Sc3V3Tl2C2 (P-4m2), +1% biaxial strain in the (110) plane, other dimensions held by PBE => mean nearest-neighbour distance 2.322 angstrom, minimum first-shell coordination distance d_min of Sc 2.183 angstrom, d_max from Sc to its first coordination shell 2.276 angstrom
InGa3Se3S (P3m1), at 3 GPa by r²SCAN+D3(BJ) => ΔV/V -7.525 %
trigonal S7SeSn4 (P3m1, no. 156) by r²SCAN+D3(BJ) => effective mass of electrons 0.36 mₑ
tetragonal AsLu2O8P (I-4m2, no. 119), -0.8% biaxial strain parallel to (100) by PBEsol => average volume per atom 11.7 Å^3/atom
monoclinic intermetallic NbVGa6 (C2/m, no. 12) by revPBE (remark: doubtful: it includes the strain energy of another functional's geometry) => enthalpy of formation -0.17 eV atom⁻¹
orthorhombic La2AlTaO7 (lanthanum aluminum tantalum oxide) (Cmmm, no. 65) by PBEsol => enthalpy of formation -2.85 eV atom⁻¹
CdZnSSe (Pmm2), +0.8% biaxial strain in the (001) plane by HSE06@PBE => calculated electronic band gap 1.77 eV [measured: Cd0.5Zn0.5S0.5Se0.5 (wurtzite, P63mc): band gap 2.45 eV (film, 300 K, optical transmission)]
hexagonal GeIn6S (P-6m2, no. 187), under an applied pressure of 1 GPa by LDA => average volume per atom 28.0 Å^3/atom
cubic RbCl (rubidium chloride) (Fm-3m, no. 225), cell parameters taken from KCl by PBE => ν_H 0.348 [measured: unstrained RbCl (rock salt, Fm-3m): Poisson's ratio 0.297 (295 K, Hill average from single-crystal stiffnesses, ultrasonic pulse)]
CoPtGeSi (P21) by AM05 => calculated electronic band gap 0.00 eV
1T'-TaTe2 (C2/m, no. 12), under uniaxial strain of -2% in the [100] direction by PBE+D3(BJ) => average volume per atom 24.9 Å^3/atom [measured: unstrained TaTe2 (C2/m): volume 26.32 Å³/atom (diffraction)]
KNaTa2O6 (P4/mmm) by SevenNet-l3i5 (machine-learned potential) (remark: without LO-TO splitting) => highest optical phonon frequency at Γ 836 1/cm
rhombohedral Pb3HgSe4 (lead mercury selenide) (R3m, no. 160) by LDA => enthalpy of formation -0.22 eV atom⁻¹
P-AuBr, (001) plane strained biaxially by +1.6%, remaining dimensions unchanged by SevenNet-0+D3(BJ) (machine-learned potential) => energy relative to the unstrained structure 2.143 meV per atom, avg. in-plane stress (+ = tension) 0.721 GPa
orthorhombic Ge2N4Sn (Imma, no. 74), -1% biaxial strain parallel to (001) by PBEsol => average volume per atom 10.9 Å^3/atom
hexagonal AlBaF2GaO3 (P-62c, no. 190) by AM05 => calculated electronic band gap 4.11 eV